Computed values

With MACE-MPA-0 (machine-learned potential), we obtain for LiPdAl2 [Fm-3m] a V/N of 14.2 Å³/atom. As measured, it has a volume of 13.81 Å³/atom (diffraction). With r2SCAN, we obtain for Pb3HfTi2O9 [Cmmm] (at 4 GPa) (remark: doubtful) an electron band mass of 0.77 m0. Calculations on Zn3SeTe2 [Imm2] with r2SCAN yield a calculated Eg (direct) of 1.454 eV. Calculations on half-Heusler yttrium platinum bismuth with BLYP yield a V/N of 26.8 Å³/atom. Calculations on Pd3PtGe2Ga2 [Pm] with PBEsol yield a formation energy from the elements of -0.59 eV per atom. Calculations on ZnCd5Te6 [P31m] (biaxial ε∥ = +1%, (0001) plane) with PET-MAD-S 1.6 (machine-learned potential) yield a V/N of 34.4 Å³/atom. With PBEsol, we obtain for MgHgF3 [Pm-3m] a formation energy from the elements of -2.39 eV per atom. Calculations on NaCd2 [Fd-3m] with PBEsol yield a D_calc of 5.758 g/cc, a ⟨dNN⟩ of 3.103 Å, an a-axis length of 8.300 Å and an average distance from the Cd site to its 6 nearest neighbors of 2.934 Å. Calculations on C15 NaPt2 (at 2.5 GPa) with PBE yield a density of states N(E) averaged over approximately EF ± 0.2 eV of 0.395 states/eV per atom. With PBEsol, we obtain for ordered Zr0.25Ti0.75O2 [C222] (+2.4% [100]/[010] shear strain) (remark: doubtful: the cells may differ in a second way, such as a distortion that only some of them made, so their differences needn't come from the stated change) an electron band mass of 0.67 m0. Calculations on TiNbCN [P4/mmm] with PBEsol yield a θD from the mean sound velocity of 826.3 K. With HSE06@PBE, we obtain for MgCd5S6 [P3m1] a calculated Eg (direct) of 2.316 eV.